zinc(II) oxide; PW91; atomic volume 12.3 Å^3/atom [observed: volume = 11.90 Å³/atom (298 K, diffraction)]
tetragonal AlB2N3 (No. 119), under biaxial strain of -0.8% in the (001) plane; PBE0@PBE; computed Eg 5.13 eV